Ca2SnGe2 (P4/mbm, No. 127) by r2SCAN+rVV10 → bulk modulus 52 GPa
ZnGaAsS (R3m, No. 160) by AFQMC on cohesion (against r2SCAN) → auxiliary-field quantum Monte Carlo correction to the cohesive energy 0.05 eV per atom
Sr3Sc2O6 (R-3c, No. 167) by DFT (r2SCAN) → bulk modulus 108 GPa
TiV15O24 (P1, No. 1) by r2SCAN+U → formation energy -2.56 eV per atom
C14 WBe2 (P63/mmc, No. 194) by the RPA on the bulk modulus (on r2SCAN's orbitals) → B0 (RPA) 227 GPa
CeNi(BO3)2 (R-3) by hybrid DFT (HSE06) → bulk modulus calculated with the HSE06 hybrid functional 151.2 GPa, shear modulus (HSE06) 56 GPa, elastic modulus E at the HSE06 level 149 GPa
Zn2Sb2O7 (Fd-3m, No. 227) by GW (G₀W₀@r2SCAN) → calculated band gap 3.59 eV
Fe6GeSi (P4/mmm) by OFR2 → formation energy -0.18 eV per atom
ScIr3Si7 (R-3c, No. 167) by DFT (r2SCAN) → Fermi-level DOS projected onto iridium d orbitals 0.0284 per eV per Ir atom
Ca3ScAl8 (P-4m2, No. 115) by DFT (r2SCAN) (remark: the crystal is unstable) → energy release (−ΔE) on reactive uptake of F2 12.85 eV per molecule
FePt3 (P-6m2) by DFT (r2SCAN) → volume per atom 14.7 Å3/atom [experiment: FePt3 (Pm-3m): volume = 14.42 Å³/atom (diffraction)]
NbAu (110) (P4/nmm, No. 129) by DFT (r2SCAN) → surface energy per unit area 1.66 J/m^2